| Compound | Space group | Case | experimental value | Theory | Remark | Result |
|---|---|---|---|---|---|---|
| CuAu-ordered CuAlS₂ | - | - | - | AFQMC | - | E_coh per atom 4.321 eV/atom |
| CoGaAl2 | Cmcm | - | - | SevenNet-l3i5 (machine-learned potential) | without LO-TO splitting | maximum zone-center phonon frequency (no LO-TO splitting) 351 cm⁻¹ |
| ScZrCu₄Ga₂ | P6̄m2, No. 187 | - | - | GGA-PBEsol | without LO-TO splitting | maximum zone-center phonon frequency (no LO-TO splitting) 251 cm⁻¹ |
| B2 RhGa | Pm3̄m, No. 221 | - | - | HSE | - | calculated bandgap 0.00 eV |
| ZrSe₂ | R3̄m, No. 166 | - | ZrSe2 (hexagonal, P-3m1): density 5.48 g/cm³ | r2SCAN+D3(BJ) | - | cell parameter a 3.789 angstrom; unit cell dimension c 18.98 angstrom; crystal density 5.260 g/cm^3; average nearest-neighbor distance 2.690 angstrom; shortest Zr nearest-neighbor distance 2.690 angstrom |
| ordered In₀.₅Al₀.₅MoO₄ | P3̄m1, No. 164 | (0001)-plane biaxial strain: +1% | - | DD-r2SCANH | - | calculated bandgap 5.17 eV |
| GaAlSTeSe | P1, No. 1 | - | - | r²SCAN | - | crystal density 4.154 g/cm^3; average nearest-neighbor distance 2.340 angstrom; cell parameter a 6.801 angstrom; lattice parameter b 6.837 angstrom; unit cell dimension c 6.918 angstrom; average distance from Se to its 3 nearest neighbors 2.463 angstrom |
| B31 NiSi | - | - | volume 12.15 Å³/atom (diffraction) | rev-vdW-DF2 | - | volume 12.1 Å³ per atom |
| ordered Cs₀.₅Li₀.₅CuBr₂ | I222, No. 23 | - | - | r²SCAN | - | first-shell Li bond distance (max.) 2.553 angstrom |
| Ti₃Nb₂AlRu₆ | C2/m, No. 12 | - | - | HSE | - | heat of formation -0.86 eV/atom |
| Hf₂SnS₄Se₂ | P3m1, No. 156 | - | - | HSE06+D3(BJ) | - | volume 22.3 Å³ per atom |
| Ti₂RhPtGa₂ | P6̄m2, No. 187 | - | - | MS-PBEl | - | DOS near E_F (about ±0.2 eV) 0.596 states/eV per atom |
| TiNb2Si2C5 | P3m1 | - | - | GGA-PBEsol | - | elastic stiffness constant C33 379.1 GPa; elastic stiffness constant C44 36.94 GPa; Voigt-Reuss-Hill Poisson ratio ν_VRH 0.337; longitudinal sound speed in the polycrystalline material 7.915 km/s; transverse acoustic velocity v_T in polycrystalline form 3.925 km/s; Debye temperature Θ_D from the average sound velocity 569.2 K |
| Pt₄NiPd₃Si₄ | I4̄2m, No. 121 | - | - | HSE12 | - | DOS near E_F (about ±0.4 eV) 0.083 states/eV per atom |
| ordered Ba₁.₅Sr₀.₅HfSe₂S₂ | P1, No. 1 | - | - | MACE-MPA-0 (machine-learned potential) | - | bulk modulus 28 GPa |
| BaSrZn2SiAl | P3m1 | - | - | WC | - | volume 25.7 Å³ per atom |